Computed values

Crystal  Symmetry  System  Theory  Result  measured
scandium niobate  No. 115  -  MGGAC  computed E_gap 2.38 eV  ScNbO4 (P2/c): optical gap = 4.8 eV (from a fit with excitons, not a Tauc plot, at room temperature, by diffuse reflectance, on a powder)
TiHfS2Se2  No. 10  -  vdW-DF2  computed minimum vertical band gap 0.293 eV  -
MoCo2Pt  I4/mmm  at 10 GPa  PET-OMat-S (machine-learned potential)  atomic volume 12.5 Å^3/atom  -
Fe4Pd3Pt2  Imm2  -  DFT-r2SCAN  a-axis length 3.897 angstrom; b lattice parameter 8.164 angstrom; unit-cell parameter c 7.930 angstrom; D_calc 12.28 g cm⁻³; average nearest-neighbor distance ⟨dNN⟩ 2.574 angstrom  -
Ga2Ir3Nb  No. 123  under 5 GPa  DFT-r2SCAN  incompressibility 286 GPa  -
Sn2H2Cl4  No. 14  +2% (001) biaxial strain, out-of-plane dimension fixed  r²SCAN+rVV10  average nearest-neighbor distance ⟨dNN⟩ 2.023 angstrom; smallest first-neighbour distance of chlorine 2.334 angstrom; first-shell Cl bond distance (max.) 2.356 angstrom  -
WMnPbO6  No. 149  using the BaMnWO6 cell parameters  DFT-PBEsol  net magnetization 0.33 μ_B/atom  -
La3MgN  No. 47  -  WC  DOS near EF (about ±0.2 eV) 1.106 states/eV per atom  -
lutetium dodecaboride  No. 225  -  DFT-PBEsol  heat of formation -0.25 eV atom⁻¹  -
ordered In0.5Al0.5N  No. 156  -  HSE06@PBE  computed minimum vertical band gap 1.698 eV  In0.5Al0.5N (alloy, wurtzite, P63mc): optical gap = 2.56 eV (film, sputtered on sapphire, degenerate n-type 10^20-10^21 cm-3, Burstein-Moss shifted)
C12O12Ru4S4  No. 217  -  r²SCAN+rVV10  a-axis length 9.979 angstrom; D_calc 2.903 g cm⁻³; average nearest-neighbor distance ⟨dNN⟩ 1.402 angstrom  -
ZrNbCAs  P-3m1  P-3m1 order with 15% unlike pairs  DFT-HSE06  computed E_gap 0.00 eV  -
ZnCd2PbSe4  No. 6  Pm-ordered, unlike-pair fraction 62%  PET-OMat-S (machine-learned potential)  atomic volume 30.1 Å^3/atom  -
Ge6SnSi3C6  No. 6  +2% (001) biaxial strain  DFT-HSE06  first-shell Si bond distance (max.) 2.060 angstrom; out-of-plane strain ε⊥ for the (001) orientation -0.604 %  -
SnIn2F6  No. 225  -  PET-MAD-S 1.6 (machine-learned potential)  polycrystalline P-wave velocity 2.749 km/s; polycrystalline transverse sound velocity 1.288 km/s; Debye temperature ΘD from the average sound velocity 164.5 K  -
magnesium hexafluorostannate  No. 163  -  DFT-HSE06  computed minimum vertical band gap 7.571 eV; median ħω of optical transitions 16.46 eV  -